Simulation summary

SnZrWSe6 (tin zirconium tungsten selenide) (space group P3m1) (pressure: 4 GPa) was studied in rev-vdW-DF2, where its cell volume per atom equals 21.9 Å³ per atom. SnSi7C8 (space group R3m) was studied in GFN1-xTB (tight binding), where its calculated minimum vertical band gap equals 2.352 eV. Within DFT-PBE, NaScFe2O4 (sodium scandium iron oxide) (space group P4/mmm) is found to have a cell length a of 3.795 Å, a cell parameter along the c axis of 6.296 Å, a volumetric mass density of 4.462 g cm⁻³ and a mean nearest-neighbor separation of 2.042 Å. the Mn-Ni compound MnNi (space group R-3m) was studied in DFT-PBEsol (remark: doubtful), where its formation enthalpy equals 0.06 eV/atom. In experiments on MnNi2Sb (Fm-3m), the saturation moment per atom is 0.8175 μB (low-temperature magnetization). Heusler MnNi2Sb (space group Fm-3m) was studied in DFT-PBE, where its net magnetic moment μ equals 0.99 μ_B/atom. Within rev-vdW-DF2, Sn7MgO8 (space group R3m) is found to have an effective mass of electrons of 0.84 m0. Within DFT-PBEsol, the Co-Ir compound Co6Ir (space group P-3m1) is found to have a cell volume per atom of 11.1 Å³ per atom. Within DFT-PBE, MgScGaO4 (magnesium scandium gallium oxide) (space group R3m) (+4.5% axial strain in the [0001] direction) is found to have a strain energy of 11.63 meV/atom and a uniaxial stress (tension positive) of 7.365 GPa. Within DFT-PBE, GdGaGe (gadolinium gallium germanide) (space group P-6m2) is found to have an average Fermi velocity of 3.659 10⁵ m/s and a maximum site-projected spin moment of 6.771 Bohr magnetons. Within WC, NaLiS2 (sodium lithium sulfide) (space group P63/mmc) ((0001) plane strained biaxially by -1.5%) is found to have a hole eff. mass (directional harmonic avg.) of 0.692 m0, a strain energy of 2.103 meV/atom and an avg. in-plane stress (+ = tension) of -1.172 GPa. In the lab, unstrained Cu2O (Pn-3m) shows a highest zone-centre phonon of 79 meV (Γ4- (Γ15-) mode). Cu2O (space group Pn-3m) (+1.2% biaxial strain in the (111) plane) was studied in DFT-PBEsol (remark: without LO-TO splitting), where its highest optical phonon frequency at Γ equals 661 cm^-1. Within DFT-PBE, Tm2Hf2V4Si7 (thulium hafnium vanadium silicide) (space group I4/mmm) is found to have a formation enthalpy of -0.60 eV/atom. HfPt3Te8 (hafnium platinum telluride) (space group C2/m) was studied in r2SCAN+rVV10 (remark: doubtful: it relaxed to a cell whose proportions differ from the given one's by over 8%), where its cell volume per atom equals 28.0 Å³ per atom. Within DFT-PBEsol, ScBi2AlO6 (scandium bismuth aluminum oxide) (space group R-3) is found to have a θD from the mean sound velocity of 448.0 K. Pr2RuFeSi2 (praseodymium ruthenium iron silicide) (space group P-4m2) was studied in DFT-PBEsol (remark: doubtful), where its electronic density of states near the Fermi level (within about 0.2 eV) equals 2.289 states/eV per atom, its near-EF spin polarization equals 63.99 % and its maximum site-projected spin moment equals 1.924 Bohr magnetons. Within DFT-PBE, WMoSi4 (space group P2) (+3% biaxial strain in the (001) plane) (remark: doubtful: it includes the strain energy of another functional's geometry) is found to have a strain energy of 11.49 meV/atom. Ba2GaTaO6 (barium gallium tantalum oxide) (space group Fm-3m) was studied in GW (G₀W₀@PBE), where its calculated energy gap equals 5.40 eV. CsTaS3 (cesium tantalum sulfide) (space group P63mc) ((0001) plane strained biaxially by +2%) was studied in DFT-r2SCAN, where its strain energy equals 2.334 meV/atom and its avg. in-plane stress (+ = tension) equals 0.706 GPa. A 2D sheet of SnSeTe was studied in DFT (LDA), where its electronic density of states near the Fermi level (within about 0.2 eV) equals 0.402 states/eV per atom. Within DFT (LDA), Pb2Ge2Se3Te3 (space group Cm) (+3% uniaxial strain along [010]) is found to have a cell volume per atom of 26.4 Å³ per atom. Within rigid-ion Morse (force field), SnZn2GeO6 (space group R3) ((0001) plane strained biaxially by +0.8%) is found to have a cell volume per atom of 10.3 Å³ per atom. Within EAM (force field), η2-CuAl ((001) plane strained biaxially by +3%) is found to have a strain energy of 17.87 meV/atom and an avg. in-plane stress (+ = tension) of 6.648 GPa. Within r2SCAN+D3(BJ)-ATM, Sn7Si (space group P3m1) is found to have a cell volume per atom of 32.9 Å³ per atom. Within DFT-PBEsol, ReSeTe (space group P-6m2) (remark: doubtful: it includes the strain energy of another functional's geometry) is found to have a formation enthalpy of 0.05 eV/atom.